Relaxed structures from a DFT study of interstitial B in La2O3 (P-3m1)

They can include metastable forms and reference structures, such as a clean host or a free molecule. Learned potentials proposed many of the starting structures, and made any amorphous part.

A periodic cell (BLa24O36, atomic moments summing to 0.6 μB), relaxed in r2SCAN with forces of up to 0.18 eV/Å left:
61
Lattice="7.8705 0 -6.1266 -3.9353 6.8161 -6.1266 3.9353 6.8161 6.1266" pbc="T T T"
O 1.923 5.677 -8.181
O 5.982 5.661 -8.216
O 3.988 9.173 -8.249
La 3.953 4.577 -7.609
La 2.052 7.993 -7.611
La 5.94 7.96 -7.596
O 5.91 3.382 -6.159
O 2.044 3.402 -6.109
O 0.017 6.863 -6.092
O 3.969 6.855 -6.14
O 5.9 10.213 -6.083
La 4.046 2.296 -4.672
La 0.022 9.057 -4.651
La 7.869 9.171 -4.662
La 2.033 5.679 -4.639
La 5.935 5.748 -4.643
La 3.935 9.096 -4.617
La 7.939 2.403 -4.526
La -1.831 5.673 -4.501
La 5.772 12.43 -4.44
O 3.996 4.574 -3.982
O 7.875 4.63 -4.003
O 1.996 7.941 -3.953
O 5.921 7.996 -3.964
O 6.01 1.114 -3.937
O 0.103 4.529 -3.944
O -1.945 7.963 -3.871
O 3.838 11.322 -3.88
O 7.888 11.456 -3.921
O 9.831 5.706 -2.365
O 0.053 2.26 -2.27
O 4.072 2.332 -2.223
O 2.019 5.681 -2.157
O 5.938 5.724 -2.193
O 0.037 9.062 -2.192
O 7.864 9.15 -2.218
O 1.929 12.556 -2.227
O 3.947 9.097 -2.13
La 2.127 1.233 -1.605
La 9.815 8.027 -1.623
La 0.007 11.304 -1.617
La 0.076 4.497 -1.483
La 4.011 4.576 -1.517
La 7.928 4.645 -1.505
La 1.985 7.947 -1.502
La 5.931 7.991 -1.51
La 3.854 11.367 -1.452
O 10.969 6.343 -0.19
O 2.005 3.412 -0.055
O 1.984 10.295 -0.051
B 0.269 0.172 -0.007
O 5.929 3.413 -0.012
O 3.994 6.832 0.018
O 7.845 6.803 -0.027
O 0.028 6.887 -0.001
La 1.998 5.743 1.44
La 5.886 5.707 1.474
La 4.017 9.082 1.466
O 3.945 4.513 2.102
O 1.978 8.038 2.085
O 6.007 7.994 2.107
